Calculated properties

V2Hg2O7 (C2/m) was studied in HSE06 hybrid DFT, where its theoretical electronic band gap equals 3.02 eV.
Within r2SCAN meta-GGA, CaCs2H2F2 (I4/mmm) (under an applied pressure of 1 GPa) is found to have a (V − V_0)/V_0 of -3.733 %.
Within GFN1-xTB (tight binding), Al2GaP3 (P3m1) (uniaxial strain ε = -1.6% along [0001]) is found to have an atomic volume of 21.6 Å³/atom.
Within M06-HF, RbRhTe2 (R-3m) (on the lattice of KRhTe2) is found to have a theoretical electronic band gap of 5.27 eV.
Lu2MgSiO6 (I4/m) was studied in r²SCAN+D3(BJ)-ATM (remark: doubtful: it includes the strain energy of another functional's geometry), where its ΔH_f equals -3.38 eV/atom.
Within r2SCAN meta-GGA, V2BiLaO8 (I-4m2) is found to have a polycrystalline transverse sound velocity of 2.547 km/s and a Debye temperature from elastic wave velocities of 348.1 K.
Within rVV10, Ca2CdIBr5 (Cm) is found to have a harmonic average of the effective mass of holes over crystal directions of 0.757 m_e, a G_Hill of 8.54 GPa, a VRH Young's modulus of 22.15 GPa, a maximum phonon frequency at Γ (simulation cell) of 227.6 1/cm, an enthalpy of mixing ΔH_mix from the C2/m end members Ca2CdI6 and Ca2CdBr6 of -6.507 meV atom⁻¹ and a Poisson's ratio from the Hill-averaged bulk and shear moduli of 0.296.
Within r²SCANh, orthorhombic germanium monosulfide (uniaxial strain ε = +1.6% along [001]) is found to have a theoretical direct band gap of 1.887 eV. When unstrained GeS (Pnma) is measured, the smallest direct gap is 1.6 eV (single crystal, room-temperature absorption).